Formula & Symmetry & Case & Theory & Remark & Result & lab value \\
\hline
NbTa3 & P4/mmm & - & PBEsol & - & density 14.97 g/cm³; mean distance to the nearest neighbour 2.840 Å; lattice constant a 4.632 Å; lattice constant c 3.286 Å; mean distance from the Ta site to its 8 nearest neighbours 2.840 Å & - \\
orthorhombic Li$_{5}$RbH$_{4}$At$_{2}$ & C222, #21 & - & r2SCAN & - & density 4.046 g/cm³; mean distance to the nearest neighbour 2.291 Å; lattice constant a 6.201 Å; lattice constant b 11.20 Å; lattice constant c 6.433 Å; mean distance from the Rb site to its 4 nearest neighbours 2.723 Å & - \\
orthorhombic W$_{2}$Zr$_{2}$C$_{3}$ & Imm2, #44 & - & r2SCAN & - & density 10.77 g/cm³; mean distance to the nearest neighbour 2.165 Å; lattice constant a 4.388 Å; lattice constant b 4.573 Å; lattice constant c 9.008 Å; mean distance from the Zr site to its first shell of neighbours 2.262 Å & - \\
trigonal InGa$_{2}$PBi$_{2}$ & P3m1, #156 & - & r2SCAN & - & density 6.514 g/cm³; mean distance to the nearest neighbour 2.601 Å; lattice constant a 4.362 Å; lattice constant c 10.88 Å; mean distance from the Bi site to its 4 nearest neighbours 2.782 Å & - \\
monoclinic CdZn$_{3}$SSe$_{2}$Te & Cm, #8 & - & HSE06 & - & density 5.181 g/cm³; mean distance to the nearest neighbour 2.461 Å; lattice constant a 13.69 Å; lattice constant b 4.149 Å; lattice constant c 7.169 Å; β of the conventional cell 99.65 ° & - \\
Li7O2Cl3 & I4/mmm & - & PBEsol & - & density 2.098 g/cm³; mean distance to the nearest neighbour 2.066 Å; lattice constant a 3.816 Å; lattice constant c 20.32 Å; mean distance from the Cl site to its first shell of neighbours 2.692 Å & - \\
TlScS2 & P63/mmc & - & r2SCAN & - & density 5.596 g/cm³; mean distance to the nearest neighbour 2.753 Å; lattice constant a 3.789 Å; lattice constant c 14.96 Å; mean distance from the Tl site to its 6 nearest neighbours 3.192 Å & a = 3.761, c = 14.942 Å (powder) \\
Mn$_{2}$CdHgS$_{3}$Se & Pm & - & HSE06 & not the ground state & density 4.975 g/cm³; mean distance to the nearest neighbour 2.495 Å; lattice constant a 6.737 Å; lattice constant b 4.146 Å; lattice constant c 7.145 Å; β of the conventional cell 90.07 ° & - \\
MoSnO4 & P213 & -1.5% biaxial strain in the (001) plane & r2SCAN & - & density 4.820 g/cm³; mean distance to the nearest neighbour 1.832 Å; shortest distance from O to its first shell of neighbours 1.750 Å; longest distance from O to its first shell of neighbours 1.776 Å; strain normal to the (001) plane 0.554 % & - \\
tetragonal MgGeP$_{2}$ & P$\bar{4}$m2, #115 & - & r2SCAN & - & density 3.013 g/cm³; mean distance to the nearest neighbour 2.394 Å; lattice constant a 3.846 Å; lattice constant c 5.921 Å; mean distance from the Mg site to its 4 nearest neighbours 2.497 Å & MgGeP2 (sphalerite, F-43m): density 2.92 g/cm³ (298 K, X-ray) \\
cubic InY$_{3}$N & Pm$\bar{3}$m, #221 & - & PBEsol & - & density 6.093 g/cm³; mean distance to the nearest neighbour 2.577 Å; lattice constant a 4.759 Å; mean distance from Y to its 2 nearest neighbours 2.380 Å & - \\
monoclinic Au$_{2}$AsPO$_{8}$ & C2, #5 & - & r2SCAN & - & density 5.899 g/cm³; mean distance to the nearest neighbour 1.682 Å; lattice constant a 7.866 Å; lattice constant c 7.823 Å; β of the conventional cell 96.86 °; mean distance from P to its 4 nearest neighbours 1.548 Å & - \\
Ti3C2 & R-3c & - & r2SCAN & - & density 4.658 g/cm³; mean distance to the nearest neighbour 2.120 Å; lattice constant a 5.284 Å; lattice constant c 14.83 Å; mean distance from the Ti site to its 4 nearest neighbours 2.141 Å & - \\
tetragonal CrV$_{3}$Mo$_{2}$Nb$_{2}$C$_{4}$ & I4mm, #107 & - & r2SCAN & - & density 7.492 g/cm³; mean distance to the nearest neighbour 2.028 Å; lattice constant a 4.411 Å; lattice constant c 14.37 Å; mean distance from Cr to its nearest neighbour 1.937 Å; mean distance from V to its nearest neighbour 1.969 Å & - \\
orthorhombic Y$_{4}$Se$_{3}$O$_{4}$ & Amm2, #38 & - & HSE06 & - & density 5.527 g/cm³; mean distance to the nearest neighbour 2.341 Å; lattice constant a 8.277 Å; lattice constant b 3.836 Å; lattice constant c 12.42 Å; mean distance from the Y site to its 4 nearest neighbours 2.254 Å & - \\
tetragonal NaRb$_{5}$S$_{2}$Te & P4/mmm, #123 & - & HSE06 & - & density 2.369 g/cm³; mean distance to the nearest neighbour 3.091 Å; lattice constant a 6.186 Å; lattice constant c 11.76 Å; mean distance from S to its nearest neighbour 2.585 Å & - \\